Simulation summary

trigonal GaSbNP in P3m1, no. 156; PBEsol; E_f: 0.1 eV per atom
trigonal AlGa₂N₂As in P3m1, no. 156, on the lattice of Ga2AlN2P; SCAN; computed band gap: 0.0 eV
AlCoRuNi in Pmmm; PBEsol; bulk modulus B: 216 GPa
triclinic La₄Se₅S in P-1, no. 2; r2SCAN; static relative permittivity: 18
monoclinic Sr₂Sb₂O₂S₃ in C2/m, no. 12; MACE-MPA-0 (machine-learned potential); average volume per atom: 23 Å^3/atom
wurtzite ZnTe; revTPSS; computed Eg (direct): 1.635 eV [observed: ZnTe (P63mc): band gap 2.3 eV (nanostructure, micro-photoluminescence of single nanowires at room temperature)]
rhombohedral MgPb₂N₆C₆O₆ in R-3, no. 148; HSE06; average volume per atom: 11 Å^3/atom
tetragonal LiNaS in P4/nmm, no. 129; mBEEF; E_f: -1.4 eV per atom
RbKPdCl4 in Pmmm; PET-MAD-S 1.6 (machine-learned potential); average volume per atom: 31 Å^3/atom
In3Ga2N4As in R3m; PBEsol (remark: without LO-TO splitting); highest phonon wavenumber at q = 0 (without LO–TO splitting): 639 cm-1
InGa5BAs7 in R3m; PET-OMAD-S+D3(BJ) (machine-learned potential); average volume per atom: 21 Å^3/atom
NaLi2YP2 in P-3m1; MACE-MPA-0 (machine-learned potential); bulk modulus B: 52 GPa
tetragonal PbAg₂SrS₄ in I-42m, no. 121, +1.5% uniaxial strain along [100]; r2SCAN (remark: without LO-TO splitting); highest phonon wavenumber at q = 0 (without LO–TO splitting): 296 cm-1
Y2ScInO in P4/mmm; HSE06 (remark: without LO-TO splitting); highest phonon wavenumber at q = 0 (without LO–TO splitting): 390 cm-1
orthorhombic PtCoRuW in Pmmm, no. 47; PBEsol; computed band gap: 0.0 eV
monoclinic Hg₄Se₃Te in Cm, no. 8; rev-vdW-DF2; E_f: -0.1 eV per atom
BeCd2SSe2 in P3m1; HSE06; computed Eg (direct): 1.451 eV
Co4N in Pm-3m, +3% biaxial strain in the (111) plane, other dimensions held; r2SCAN (remark: without LO-TO splitting); highest phonon wavenumber at q = 0 (without LO–TO splitting): 589 cm-1
rhombohedral Al₂O₃ in R3m, no. 160; r2SCAN (remark: without LO-TO splitting); highest phonon wavenumber at q = 0 (without LO–TO splitting): 876 cm-1 [observed: Al2O3 (corundum, R-3c): highest zone-centre phonon 751 cm⁻¹ (ceramic, Raman backscattering)]
orthorhombic RuWV₄ in Cmmm, no. 65, -3% biaxial strain in the (001) plane, other dimensions held; PET-MAD-S 1.6 (machine-learned potential); strain energy Es: 32.18 meV atom⁻¹; mean biaxial stress (tension positive): -13.23 GPa
cubic ZnAuTiMg in F-43m, no. 216; PET-OMat-S (machine-learned potential); polycrystalline P-wave velocity: 4.332 km s⁻¹; transverse sound velocity vt of the polycrystalline aggregate: 2.280 km s⁻¹; Debye temperature from elastic constants: 295.8 K
hexagonal GaMg in P-6m2, no. 187; WC; ρλ perpendicular to the c-axis: 7.304 10⁻¹⁶ Ω m²; ρ × λ parallel to the c axis: 8.180 10⁻¹⁶ Ω m²
cubic Al₃Si in Pm-3m, no. 221; vdW-DF2 (remark: doubtful); density of electronic states g(E) within roughly 0.2 eV on either side of the Fermi level: 0.453 states/eV per atom; Fermi-surface average of vF: 9.797 10⁵ m/s
AuBiF4 in I41/amd; r2SCAN; harmonic mean of the directional hole effective masses: 6.090 m_e
InSb, at 1 GPa; r2SCAN; computed band gap: 0.2 eV [observed: InSb (zincblende, F-43m) at ambient pressure: band gap 0.18 eV (298 K)]
tetragonal AgZnCa₄ in I422, no. 97; r2SCAN; mass per unit volume: 2.973 g/cm3; avg. NN distance rNN: 3.217 Å; average distance between Ag and its 10 nearest neighbours: 3.245 Å; average distance between Zn and its 10 nearest neighbours: 3.245 Å
monoclinic MgSiP₂O₈ in C2/m, no. 12; PBEsol+D3(BJ); computed band gap: 5.0 eV
ScHf4Ti in Amm2; PBEsol; density of electronic states g(E) within roughly 0.2 eV on either side of the Fermi level: 0.731 states/eV per atom
trigonal MgCa₂O₃ in P-3m1, no. 164; r2SCAN (remark: without LO-TO splitting); highest phonon wavenumber at q = 0 (without LO–TO splitting): 571 cm-1
Ba2SrCaSb2 in P-4m2; PET-MAD-S 1.6 (machine-learned potential); E_f: -1.1 eV per atom
monoclinic CdCaH₂O₂F₂ in Pm, no. 6; SevenNet-0 (machine-learned potential); average volume per atom: 12 Å^3/atom
Cs2Li2Cd2Se3S in C2; r2SCAN; static relative permittivity: 10